Ca10Pt7Ge3 (P63/mcm): theory against experiment

Volume
- lab: 23.32 Å³/atom (293 K, diffraction)
- calculated, r2SCAN meta-GGA: 23.35 Å³/atom